Calculated properties

Crystal & Symmetry & Case & Functional & Result & experimental value \\
\hline
GaGeP & P3m1 & - & r²SCAN & energy of formation -0.31 eV/atom & - \\
AlNaSe$_{2}$ & I$\bar{4}$2d & - & PBEsol & energy of formation -1.00 eV/atom & - \\
cubic SnCsBr$_{3}$ & - & - & a symmetry test for piezoelectricity & largest piezoelectric shear coefficient 0.0 pC/N & - \\
Lu2UO6 & Immm & temperature: 300 & Boltzmann equation in PET-OMat, on a structure that the potential relaxed and DFT didn't & mean lattice thermal conductivity at 300 K by the Boltzmann equation in a learned potential 6.37 W/(m K); lattice thermal conductivity in its best direction at 300 K by the Boltzmann equation in a learned potential 6.78 W/(m K); lattice thermal conductivity in its worst direction at 300 K by the Boltzmann equation in a learned potential 6.11 W/(m K); ratio of the best direction's lattice thermal conductivity to the worst's at 300 K by the Boltzmann equation in a learned potential 1.11; mean lattice thermal conductivity with one isotope of each element at 300 K by the Boltzmann equation in a learned potential 6.37 W/(m K); mean width of the phonons, as a share of their frequency, at 300 K by the Boltzmann equation in a learned potential 4.1 % & - \\
MoW$_{2}$NbS$_{8}$ & Pmm2 & - & vdW-DF3-opt2 & volume 18.1 Å³/atom & - \\
Cs$_{2}$O$_{2}$ & Immm & - & r2SCAN+rVV10 & energy of formation -1.23 eV/atom & formation enthalpy = -497.87 kJ/mol (298.15 K) \\
ZnSb2O6 & P42/mnm & - & HSE06 & volume 11.3 Å³/atom & volume = 11.19 Å³/atom (diffraction) \\
ZnYSbTe & R3m & - & HSE06 & calculated least direct gap 0.86 eV & - \\
TiO(SeO4) & P212121 & - & r2SCAN+rVV10 & highest vibration at Γ, without the longitudinal shift 1026 cm⁻¹; strongest Raman line between 700 and 1400 cm⁻¹ 951 cm⁻¹; scattering efficiency of the strongest Raman line between 700 and 1400 cm⁻¹ 314.7 10⁻⁹ per cm and steradian; scattering efficiency of all the Raman lines between 700 and 1400 cm⁻¹, longitudinal ones aside 1273.7 10⁻⁹ per cm and steradian; share of the strongest Raman line between 700 and 1400 cm⁻¹ in the spectrum's area 11 % & - \\
La2WO6 & Ccce & - & r²SCAN & energy of formation -3.26 eV/atom & La2WO6 (phase not stated): formation enthalpy = -2807 kJ/mol \\
AuLiC$_{2}$ & P$\bar{6}$m2 & - & HSE06 & calculated least direct gap 2.47 eV & - \\
InTl$_{2}$LiF$_{6}$ & Fm$\bar{3}$m & - & HSE06 & calculated least direct gap 5.28 eV; density 6.97 g/cm³; energy above competing phases 21 meV/atom & - \\
FeCo$_{2}$LiO$_{4}$ & I$\bar{4}$2m & - & r²SCAN & volume 11.1 Å³/atom & - \\
Cs$_{2}$BrClF$_{2}$ & Cmcm & - & HSE06 & calculated least direct gap 4.37 eV & - \\
ZrCl & P$\bar{3}$m1 & - & rev-vdW-DF2 & density 4.79 g/cm³; energy above competing phases 50 meV/atom; states at Fermi level 0.70 per eV per atom & - \\
Rb$_{2}$SbCl$_{5}$ & I4mm & - & r2SCAN+rVV10 & energy of formation -1.73 eV/atom & - \\